First-principles data

Q: What does GGA-PBE give for InGaSbAs (Pmm2) (remark: without LO-TO splitting)?
A: The maximum zone-center phonon frequency (no LO-TO splitting) is 213 1/cm.

Experimentally, unstrained Te (crystalline tellurium, P3121) has a highest zone-centre phonon of 142 cm⁻¹ (Raman scattering).
Task: estimate the PBE+D3(BJ) result for trigonal Te (under uniaxial strain of +3.6% in the [0001] direction) (remark: without LO-TO splitting).
Answer: maximum zone-center phonon frequency (no LO-TO splitting) 122 1/cm

In the lab, BaTiO3 (P4mm) at ambient pressure shows a highest zone-centre phonon of 515 cm⁻¹ (single crystal, Raman).
Task: estimate the GGA-PBEsol result for tetragonal BaTiO3 (P4mm) (at 7.5 GPa) (remark: without LO-TO splitting).
Answer: maximum zone-center phonon frequency (no LO-TO splitting) 506 1/cm

Experiment gives unstrained LaSO (Cmce) a highest zone-centre phonon of 498 cm⁻¹ (powder, Raman).
Task: estimate the GGA-PBEsol result for LaSO (Cmce) (+1.5% strain along [100], no Poisson relaxation) (remark: without LO-TO splitting).
Answer: maximum zone-center phonon frequency (no LO-TO splitting) 498 1/cm